Simulation summary

We ran DFT (PBE) on Nb3S4 (#176) (remark: doubtful) and found that its N(E) within ~0.4 eV of EF is 0.387 states/eV per atom.
When Ge substituting for Cu in NiCu (Pm-3m) (6.25% Ge) is calculated with DFT (PBE), the N(E) within ~0.4 eV of EF is 0.816 states/eV per atom.
When a neutral missing C atom in Pu2C3-type La2C3 (40-atom cell) is calculated with DFT (PBEsol), the N(E) within ~0.4 eV of EF is 0.541 states/eV per atom.
We ran DFT (r2SCAN) on a neutral missing Br atom (4-fold site) in Sc2PBr3 (#123) (24-atom cell) (remark: doubtful) and found that its N(E) within ~0.4 eV of EF is 0.423 states/eV per atom.
When a neutral missing Ti atom in TiCrC2 (#166) (28-atom cell) is calculated with DFT (r2SCAN), the N(E) within ~0.4 eV of EF is 0.469 states/eV per atom.
We ran DFT (PBEsol) on Pb8SnSiGe2 (#139) and found that its N(E) within ~0.4 eV of EF is 0.412 states/eV per atom.
When Pb incorporated on the As sublattice in SrInAl2As (#156) (1 in 6) is calculated with LAK, the N(E) within ~0.4 eV of EF is 0.286 states/eV per atom.
We ran DFT (PBEsol) on fcc Co and found that its N(E) within ~0.4 eV of EF is 1.148 states/eV per atom, its degree of spin polarisation around EF is -60.95 % and its max. atomic spin moment ms is 1.612 μB. As measured, Co (cubic close-packed (fcc), nanocrystalline, Fm-3m) has an ordered moment of 1.8 μB (film, 21.6 nm, for Co, 300 K, SQUID magnetometry).
We ran SCAN on Si5C2Ge2Sn (#160) and found that its N(E) within ~0.4 eV of EF is 0.193 states/eV per atom.
We ran vdW-DF-cx on Zr4As5P3 (Pm) and found that its N(E) within ~0.4 eV of EF is 0.184 states/eV per atom.
When Sc6FeSb2 (#189) is calculated with DFT (r2SCAN), the N(E) within ~0.4 eV of EF is 0.888 states/eV per atom.
We ran AM05 on Ni incorporated on the Si sublattice (site 3 of 3) in ZrTi3Si4 (#36) (1 in 16) and found that its N(E) within ~0.4 eV of EF is 0.513 states/eV per atom.
We ran DFT (PBE) on Ta3Nb3C2N4 (C2) and found that its N(E) within ~0.4 eV of EF is 0.242 states/eV per atom and its enthalpy of mixing ΔH_mix from the C2 end members TaNbN2 and TaNbC2 is -53.02 meV atom⁻¹.
When a neutral missing C atom (next to 3 Nb and 3 Zr) in Zr3NbC4 (#166) (32-atom cell) is calculated with DFT (PBEsol), the N(E) within ~0.4 eV of EF is 0.259 states/eV per atom.
We ran DFT (r2SCAN) on B incorporated on the C sublattice (site 1 of 3) in Nb4RuAlC2 (#164) (8.33% B) and found that its N(E) within ~0.4 eV of EF is 0.473 states/eV per atom.
We ran DFT (PBEsol) on neutral C in an interstitial position in TaWMo2N4 (#156) (32-atom cell) and found that its N(E) within ~0.4 eV of EF is 0.340 states/eV per atom.
We ran DFT (PBE) on Li2Ga2AlGe (#1) and found that its N(E) within ~0.4 eV of EF is 0.261 states/eV per atom.
When Ta5NbS4O4 (#6) is calculated with DFT (PBEsol), the N(E) within ~0.4 eV of EF is 0.357 states/eV per atom.
When Cu3Zr2Zn (#164) is calculated with AM05, the N(E) within ~0.4 eV of EF is 0.639 states/eV per atom.
When F substituting for O (next to 1 Pd) in Ba2PdO3 (Immm) (1 in 15) is calculated with DFT (PBEsol), the N(E) within ~0.4 eV of EF is 0.149 states/eV per atom.
When As incorporated on the P sublattice (next to 6 Hf and 3 Ru) in HfRuP (#157) (1 in 9) is calculated with AM05, the N(E) within ~0.4 eV of EF is 0.501 states/eV per atom.
We ran DFT (PBE) on Ta3Nb (#225) and found that its N(E) within ~0.4 eV of EF is 1.289 states/eV per atom.
When TaNbW2S7O (Cm) is calculated with DFT (r2SCAN), the N(E) within ~0.4 eV of EF is 0.312 states/eV per atom.
When As incorporated on the S sublattice (site 4 of 4) in NbMoS4 (#164) (12.5% As) is calculated with DFT (LDA) (remark: doubtful), the N(E) within ~0.4 eV of EF is 0.579 states/eV per atom.